Calculated properties

1. Ga3LuO6 (Cm): DFT (PBEsol) ΔHf -2.4 eV per atom
2. TaWCo4 (P-6m2, no. 187): DFT (PBEsol) ΔHf -0.2 eV per atom
3. CdRuP2 (R3m, no. 160): DFT (PBE) ΔHf 0.0 eV per atom
4. Ge5As3 (Pm-3m, no. 221): DFT (PBE) ΔHf 0.1 eV per atom
5. Hg2Mg2S3Se (P3m1, no. 156): DFT (PBE) ΔHf -0.7 eV per atom
6. PbGeCS (P3m1, no. 156): rev-vdW-DF2 ΔHf 0.4 eV per atom
7. Hf2ZrTiO8 (Amm2): DFT (PBE) ΔHf -3.3 eV per atom
8. InAl3O6 (R-3), R-3 order with 12% unlike pairs: DFT-LDA (remark: doubtful: it includes the strain energy of another functional's geometry) ΔHf -3.1 eV per atom
9. rhombohedral LaAlO3 (R-3c, no. 167): MACE-MPA-0 (machine-learned potential) ΔHf -3.5 eV per atom [expt.: formation enthalpy = -3588 kJ/mol for La2Al2O6 (298 K)]
10. BeSc2P2S (P-6m2, no. 187): DFT (PBEsol) ΔHf -0.9 eV per atom
11. GeSb2Se4 (I-4m2, no. 119): DFT-LDA ΔHf -0.2 eV per atom
12. In2Ga3Sb5 (R3m, no. 160): AM05 ΔHf -0.1 eV per atom
13. HfSiO4 (C2): DFT (PBEsol) ΔHf -3.0 eV per atom [expt.: HfSiO4 (I41/amd): formation enthalpy = -2050 kJ/mol (powder, 298 K, drop solution calorimetry)]
14. Ta5VC6 (Pmmm): PET-MAD-S 1.6 (machine-learned potential) ΔHf -0.7 eV per atom
15. Ge3C2Si (P63/mmc): DFT (PBEsol) ΔHf 0.8 eV per atom
16. In3Al2As2Sb3 (Imm2, no. 44): DFT-LDA ΔHf -0.2 eV per atom